DFT results

Formula	Space group	Case	Functional	Remark	Volume per atom [Å³ per atom]	measured
LaYH4	P4/mmm, tetragonal	1/1 SL	vdW-DF-C09	-	13.0	-
KRbZnSe2	Ima2, orthorhombic	-	MACE-MPA-0+D3(BJ) (machine-learned potential)	-	30.0	-
B19 WIr	-	under biaxial strain of +1.5% in the (100) plane	PBEsol	-	15.0	unstrained WIr (Pmma): volume 14.78 Å³/atom (diffraction)
Mn4FeGa	C2/m, monoclinic	-	HSEsol	doubtful	15.1	-
In	I4/mmm, tetragonal	-	PBEsol	-	25.5	volume 26.02 Å³/atom (diffraction)
NiSn	P63/mmc	-	r²SCAN	-	17.0	volume 18.18 Å³/atom (diffraction)
Ti4MoPd	P4/mmm	-	AM05	-	15.5	-
SrAlSiN3	P2_1, monoclinic	-	PBEsol	-	12.2	-
SrTl	Pm-3m, cubic	-	PET-OMAD-S (machine-learned potential)	-	32.7	volume 32.58 Å³/atom (diffraction)
B3P2Sb	P-4m2, tetragonal	-	PET-MAD-S 1.6+D3(BJ) (machine-learned potential)	-	13.5	-
GaAl3As3Sb	Cm	-	r²SCAN	-	24.3	-
ZrSe3	P2_1/m, monoclinic	under biaxial strain of +3% in the (001) plane	GFN1-xTB (tight binding)	-	22.8	unstrained ZrSe3 (P21/m): volume 23.74 Å³/atom (diffraction)
EuSnSeTe	R-3m	-	r²SCAN	-	31.2	-
PbHg4S3Se2	C2/m	-	PET-MAD-S 1.6 (machine-learned potential)	-	23.5	-
TaW2N3	Cm	-	r²SCAN	-	10.4	-
PdAl2	Fm-3m, cubic	-	TM	-	17.0	-
Sr2Au3Si	Pmm2, orthorhombic	-	PET-MAD-S 1.6 (machine-learned potential)	-	25.2	-
1T-PtS2	-	under biaxial strain of +1.5% in the (10-10) plane	optB88-vdW	-	19.6	unstrained PtS2 (P-3m1): volume 18.26 Å³/atom (diffraction)
Ag2CdSiSeTe3	Cm, monoclinic	-	HSE06	-	30.2	-
Hg3Cd3SeTe5	P3m1, trigonal	-	PET-MAD-S 1.6 (machine-learned potential)	-	34.4	-
KC	Immm, orthorhombic	-	r²SCAN	-	26.3	KC (C2/m): volume 32.07 Å³/atom (diffraction)
In2AlN3	P6_3mc, hexagonal	-	r²SCAN+D3(BJ)-ATM	-	13.7	-
cubic perovskite CaSnO3	Pm-3m, cubic	-	PET-MAD-S 1.6 (machine-learned potential)	-	13.0	volume 10.97 Å³/atom (diffraction)
YSe2	P4/nmm, tetragonal	-	optPBE-vdW	-	23.4	-